pseudobrookite-type Ti3O5: calculated and measured properties

Volume: measured: 10.77 Å³/atom (diffraction) | calculated: r2SCAN 11.54 Å³/atom; LDA 10.99 Å³/atom; PET-OMat-S (machine-learned potential) 11.8 Å³/atom; PBEsol 11.34 Å³/atom; MACE-MPA-0 (machine-learned potential) 11.69 Å³/atom; HSE06 11.54 Å³/atom; r2SCAN+U 11.7 Å³/atom; SevenNet-0 (machine-learned potential) 11.77 Å³/atom